B20 PtAl in P2₁3, #198 | PET-OMat-S (machine-learned potential) | E_f: -1.1 eV/atom; vs measured: formation enthalpy -47.95 kcal/mol (298 K)
ScPt₅Sb in P4/mmm, #123, +3.6% [100] uniaxial strain | OFR2 | average volume per atom: 17 A^3/atom
AuTl in Pnma | PBEsol | E_f: 0.0 eV/atom
Mn₂N (dimanganese nitride) in P6₃/mmc, #194 | r2SCAN | average volume per atom: 9 A^3/atom
LaFeSi in P4/nmm, -3% biaxial strain in the (100) plane | HSE06 | average volume per atom: 19 A^3/atom
BaSrCdLaTe₄ in Imma, #74, Imma ordering, 100% unlike pairs | HSE06 (remark: doubtful: it includes the strain energy of another functional's geometry) | total energy with respect to the P2/m-ordered phase: 15.37 meV/atom
Rb₂CaMgSb₂ in P4̄m2, #115, +1% [001] uniaxial strain | HSE06 | computed lowest direct band-gap energy E_dir: 1.789 eV | strain energy Es: 0.264 meV/atom | σ_uniaxial (tensile > 0): 0.231 GPa
ZrScGa₄ in P6/mmm, #191 | HSE06 (remark: without LO-TO splitting) | highest optical phonon frequency at Γ: 268 1/cm
Sr₃SiO in Pm3̄m, #221, keeping the Ca₃SiO lattice | HSEsol | computed VBM–CBM gap: 0.0 eV; vs measured: unstrained Sr3SiO (Pnma): band gap 0.84 eV (powder, diffuse reflectance)
Nb₂TaW₆ in C2/m, #12 | WC (remark: doubtful: it includes the strain energy of another functional's geometry) | E_f: -0.1 eV/atom
rock-salt scandium mononitride, +1.5% biaxial (110) strain at constant perpendicular cell length | TPSS | density of states within about 0.2 eV of the Fermi energy: 0.019 states/eV per atom
N (elemental nitrogen) in P6₃/mmc, #194, -1% equibiaxial strain in (0001) | HSE06+D3 (remark: doubtful) | hole effective mass mh* harmonically averaged over directions: 3.324 m_e
Rh₂NiAl₄ in R3̄m, #166, -3% equibiaxial strain in (0001) | PBEsol | density of states within about 0.2 eV of the Fermi energy: 0.261 states/eV per atom | strain energy Es: 24.86 meV/atom | mean in-plane stress σ∥ (positive = tensile): -9.605 GPa
WTiSeS₃, two-dimensional crystal | LDA (remark: doubtful: it includes the strain energy of another functional's geometry) | E_f: -1.0 eV/atom
Hf2ZrMoN2 in Amm2 | AM05 | density of states within about 0.2 eV of the Fermi energy: 0.494 states/eV per atom
ZnBi₂O₆ in C2/m, #12 | rSCAN | density of states within about 0.2 eV of the Fermi energy: 0.116 states/eV per atom